Calculated properties

DFT-LDA gives CdMgO₄Zn₂ (No. 38) an electron effective mass m* of 0.16 m₀.
AM05 predicts that P₂Si₂TaTi (No. 99) has an enthalpy of formation of -0.8 eV/atom.
r2SCAN meta-GGA predicts that LaNi₄Y₃ (No. 8) has a DOS within ~0.4 eV of EF of 0.740 states/eV per atom, a maximum phonon frequency at Γ (simulation cell) of 170.1 1/cm and an alloy formation enthalpy from the Cmcm parent compounds LaNi and YNi of 9.336 meV per atom.
r2SCAN meta-GGA gives B₄ScV (No. 191) an enthalpy of formation of -0.9 eV/atom.
When MoO4Zn (P2/c) is measured, the band gap is 3.17 eV (powder, diffuse reflectance). r2SCAN meta-GGA gives MoO₄Zn (No. 88) a calculated E_gap of 2.1 eV.
PET-OMAD-S (machine-learned potential) gives NPdV₃ (No. 221) a speed of sound (longitudinal, polycrystalline) of 6.589 km s⁻¹, a polycrystalline transverse sound velocity of 3.165 km s⁻¹ and a Debye temperature from elastic constants of 466.1 K.
HSE06 hybrid DFT predicts that TaRuAgCu (Pmmm) has an enthalpy of formation of 0.1 eV/atom.
HSE06 hybrid DFT gives Cl₄CsK₃ (No. 65) a volume of 35 Å^3/atom.
HSE06 hybrid DFT gives In₆Si₅ (No. 167) an electron effective mass m* of 0.07 m₀.
HSE06 hybrid DFT predicts that AlCTi₂ (No. 166) ((112̄0)-plane biaxial strain: -1.5%) has a minimum optical phonon frequency ω_min at the Γ point (imaginary modes negative) of 192.6 1/cm.
DFT-LDA predicts that C₂SiZr (No. 186) (remark: doubtful: it includes the strain energy of another functional's geometry) has an enthalpy of formation of 0.0 eV/atom.
PET-MAD-S 1.6 (machine-learned potential) predicts that AlIn₅NP₅ (No. 8) has a volume of 23 Å^3/atom.